Simulation summary

Formula & Space group & System & Theory & Remark & Result & experiment \\
\hline
HfTi$_2$VO$_8$ & No. 6 & uniaxial strain ε = +0.8% along [100] & DFT (PBEsol) & - & mean atomic volume 10.8 Å³/atom & - \\
ordered Ga$_{0.75}$Al$_{0.25}$P & No. 25 & - & DFT (r2SCAN) & - & m$_h$* (harmonic average over directions) 0.261 m₀ & - \\
Nb$_3$VSe$_8$ & No. 156 & - & RPBE & - & density of states N(E) averaged over approximately E$_F$ ± 0.4 eV 0.645 states/eV per atom; spin polarisation of the electronic states near the Fermi level -8.85 %; largest atomic spin magnetic moment 0.946 μ_B & - \\
ordered ThNBr$_{0.5}$Cl$_{0.5}$ & No. 11 & under biaxial strain of +1.5% in the (001) plane & DFT (PBEsol) & doubtful & m$_h$* (harmonic average over directions) 1.113 m₀ & - \\
S & No. 12 & - & PW91 & - & density of states N(E) averaged over approximately E$_F$ ± 0.2 eV 0.284 states/eV per atom; mean carrier speed at the Fermi energy 5.435 10⁵ m/s & - \\
Y2MnFeO6 & Fm-3m & - & PBE+U & - & density of states N(E) averaged over approximately E$_F$ ± 0.2 eV 0.355 states/eV per atom; spin polarisation of the electronic states near the Fermi level -13.12 %; largest atomic spin magnetic moment 3.964 μ_B & - \\
CdN$_2$ & No. 139 & - & DFT (PBEsol) & doubtful & mean atomic volume 57.4 Å³/atom & - \\
ordered Mg$_{0.5}$Cd$_{0.5}$Te & No. 160 & - & DFT (PBE) & without LO-TO splitting & highest optical phonon frequency at Γ 261 cm⁻¹ & - \\
W$_2$CO & No. 187 & - & DFT (PBE) & - & heat of formation -0.29 eV/atom & - \\
ZrHf2SSe5 & P3m1 & -0.5% uniaxial strain along [0001] & r2SCAN+rVV10 & - & average lateral strain 0.031 % & - \\
ordered In$_{0.25}$Ga$_{0.25}$Al$_{0.5}$P & No. 156 & under biaxial strain of -1.5% in the (0001) plane & DFT (PBEsol) & - & total energy per atom referenced to zero strain 5.526 meV/atom; mean biaxial stress (tension positive) -2.736 GPa & - \\
RbNiCl3 & P63/mmc & - & rev-vdW-DF2+U & doubtful & effective mass of electrons 6.00 m₀ & - \\
CsVI$_3$ & No. 194 & FM state & DFT-LDA & - & net magnetic moment μ 0.60 μB/atom & - \\
GaAlInN3 & P3m1 & - & GW (G0W0@PBE) & - & calculated lowest direct band-gap energy E$_{dir}$ 2.932 eV & - \\
IrCuAl2 & P4/mmm & - & DFT-LDA & - & mean atomic volume 12.9 Å³/atom & - \\
ordered Ba$_{0.5}$Sr$_{0.5}$Mg$_2$Bi$_2$ & No. 164 & uniaxial strain ε = +1.2% along [1$\bar{1}$00] & DFT (PBE) & - & average lateral strain -0.294 % & - \\
TaNbC & P2/m & +1% biaxial strain in the (001) plane & DFT (PBE) & - & density of states N(E) averaged over approximately E$_F$ ± 0.2 eV 0.296 states/eV per atom & - \\
CsCu3S2 & P-3m1 & -4.5% uniaxial strain along [1-100], other dimensions held & DFT (PBE) & - & avg. NN distance r$_{NN}$ 2.391 angstrom; shortest Cs–X distance (X in the first shell) 3.476 angstrom; maximum distance from Cs to its first-shell neighbors 3.603 angstrom & - \\
1T-TaS$_2$ & - & - & PBE+D3(BJ) & - & mean atomic volume 18.5 Å³/atom & TaS2 (Fmm2): volume 35.06 Å³/atom (diffraction) \\
PbTiO$_3$ & No. 38 & under biaxial strain of -3% in the (100) plane & GW (G0W0@PBE) & - & calculated E$_g$ 3.65 eV & - \\
SiGe3O8 & Pmmm & - & RPBE & - & calculated E$_g$ 1.61 eV & - \\
wurtzite InN & - & under biaxial strain of -3% in the (10$\bar{1}$0) plane & DFT-LDA & - & total energy per atom referenced to zero strain 19.87 meV/atom; mean biaxial stress (tension positive) -7.061 GPa & - \\
Mg2Cd2SeTe3 & Cm & +0.8% uniaxial strain along [001] & DFT (r2SCAN) & - & total energy per atom referenced to zero strain 0.223 meV/atom; uniaxial stress (tension positive) 0.312 GPa & - \\
TaN & No. 186 & - & DFT-LDA & - & crystallographic density D$_x$ 12.91 g/cm³; avg. NN distance r$_{NN}$ 1.956 angstrom; a-axis length 3.103 angstrom; lattice constant c 6.014 angstrom; smallest separation between any tantalum atom and another atom 1.956 angstrom & TaN (ε, hexagonal, P-62m): density 13800 kg/m³ \\